Hg2GeSiP4 in I-4, no. 82 | hybrid DFT (HSE06) | theoretical direct band gap: 1.465 eV
CsAs4N3O6 in P6/mmm, no. 191 | HSE06+D3(BJ) | theoretical direct band gap: 4.498 eV | harmonic mean of the directional hole effective masses: 2.072 m0 | median of the energy distribution of optical transitions: 8.961 eV
Cd2B2SiO7 in P-421m, no. 113 | vdW-DF3-opt2 | theoretical direct band gap: 3.167 eV
Zn5Cd2S7 in R3m, no. 160 | DFT (r2SCAN) | theoretical direct band gap: 1.946 eV
HfLaNO2 in Pmma, no. 51 | mBJ | theoretical direct band gap: 1.872 eV; vs measured: HfLaNO2 (Pnma): band gap = 3.35 eV
Ag2BaGeS3Se in P21, no. 4, -3% biaxial strain in the (100) plane, other dimensions held | hybrid DFT (HSE06) | theoretical direct band gap: 1.565 eV | strain energy per atom: 15.76 meV/atom | ⟨σ∥⟩ (tension positive): -3.500 GPa
Sn4HfSe10 in P-3m1, no. 164, -0.75% biaxial strain in the (0001) plane | HSE06@PBE | theoretical direct band gap: 1.598 eV
C2H5O3Re in P21/c, no. 14, at 4.5 GPa | optB88-vdW | theoretical direct band gap: 3.503 eV
CaZrN2 in I41/amd | hybrid DFT (HSE06) | theoretical direct band gap: 0.934 eV
Ag2ZnGeS2Se2 in Fmm2, on the lattice of Ag2CdGeS2Se2 | GW (G0W0 from r²SCAN) | theoretical direct band gap: 0.904 eV
half-Heusler TiPtGe in F-43m, +3.6% shear strain between [001] and [110] | DFT-LDA | theoretical direct band gap: 1.619 eV
As4Te3S3 in Cm, no. 8, +2.4% biaxial strain in the (001) plane, other dimensions held | HSE06+D3 | theoretical direct band gap: 1.304 eV | harmonic mean of the directional hole effective masses: 0.868 m0 | strain energy per atom: 6.116 meV/atom | ⟨σ∥⟩ (tension positive): 1.498 GPa
SnLa2MgO6 in R-3, no. 148 | hybrid DFT (HSE06) | theoretical direct band gap: 6.073 eV
TaCs3O4 in I-42m, no. 121 | DFT-LDA | theoretical direct band gap: 2.971 eV
In2PAs in R-3m, no. 166 | DFT (PBEsol) (remark: doubtful: the gap is so narrow that the bands may be crossed or inverted) | theoretical direct band gap: 0.121 eV
K2Sn2O5 in C2/m | hybrid DFT (HSE06) | theoretical direct band gap: 2.941 eV | median of the energy distribution of optical transitions: 10.22 eV
Al2Cd2Se3Te2 in P-3m1, no. 164, +1.5% biaxial strain in the (0001) plane | HSE06+D3 | theoretical direct band gap: 1.908 eV | strain energy per atom: 3.453 meV/atom | ⟨σ∥⟩ (tension positive): 1.434 GPa
ZnHg2MgTe4 in P3m1, no. 156 | DFT (PBEsol) (remark: doubtful: the gap is so narrow that the bands may be crossed or inverted) | theoretical direct band gap: 0.142 eV
Ag2Cs3I in P4/mmm, no. 123, +3% uniaxial strain along [100] | DFT (r2SCAN) | theoretical direct band gap: 1.151 eV
α-N in Pa-3, no. 205, -2.4% uniaxial strain along [110] | DD-RSH-CAM | theoretical direct band gap: 15.03 eV; vs measured: N2 (Pa-3): optical gap = 8.5 eV (film, 6 K, VUV absorption)
chalcopyrite AgAlSe2 in I-42d, -1% biaxial strain in the (001) plane | hybrid DFT (HSE06) | theoretical direct band gap: 2.341 eV | strain energy per atom: 0.895 meV/atom | ⟨σ∥⟩ (tension positive): -0.566 GPa; vs measured: unstrained AgAlSe2 (chalcopyrite, I-42d): band gap = 2.55 eV
AlAuSe2 in I-42d, no. 122 | mTASK | theoretical direct band gap: 1.408 eV
MoO3-II in P21/m, +1.5% shear strain between [100] and [010] | vdW-DF-C09 | theoretical direct band gap: 2.437 eV; vs measured: MoO3 (orthorhombic alpha-MoO3, Pnma): smallest direct gap = 3.2 eV (nanostructure, diffuse reflectance spectroscopy)
NiPt2Zr3Ge3 in P3m1, no. 156, -0.5% biaxial strain in the (11-20) plane | hybrid DFT (HSE06) | theoretical direct band gap: 1.804 eV | harmonic mean of the directional hole effective masses: 0.427 m0 | strain energy per atom: 0.831 meV/atom | ⟨σ∥⟩ (tension positive): -1.449 GPa
LiBrF6 in R-3m | EV93 | theoretical direct band gap: 3.776 eV
AlLiSiGeO6 in P2, no. 3, +1% biaxial strain in the (010) plane, other dimensions held | DFT (r2SCAN) | theoretical direct band gap: 5.082 eV
TlSrO6I in P312, no. 149 | hybrid DFT (HSE06) | theoretical direct band gap: 3.414 eV | shear modulus (VRH average): 36.71 GPa | VRH Young's modulus: 96.24 GPa | second-order elastic constant C11: 183.9 GPa | second-order elastic constant C12: 105.4 GPa | second-order elastic constant C13: 45.20 GPa
SrS3 in Aea2, no. 41, +1.2% biaxial strain in the (001) plane | vdW-DF3-opt1 | theoretical direct band gap: 1.036 eV
wadsleyite (Mg2SiO4) in Imma, no. 74 | hybrid DFT (HSE06) | theoretical direct band gap: 6.646 eV | median of the energy distribution of optical transitions: 14.69 eV; vs measured: Mg2SiO4 (forsterite, Pnma): optical gap = 7.5 eV (single crystal, onset of absorption, possibly excitonic, band gap may be higher, optical transmission)
Zn7MgSe8 in I-42m, no. 121 | DFT (PBEsol) | theoretical direct band gap: 1.365 eV
PbSr2Ba3O6 in C2, no. 5 | hybrid DFT (HSE06) | theoretical direct band gap: 3.804 eV
chalcopyrite CdSnP2 in I-42d, -1% biaxial strain in the (100) plane | GLLB-SC | theoretical direct band gap: 1.113 eV; vs measured: unstrained CdSnP2 (I-42d): band gap = 1.17 eV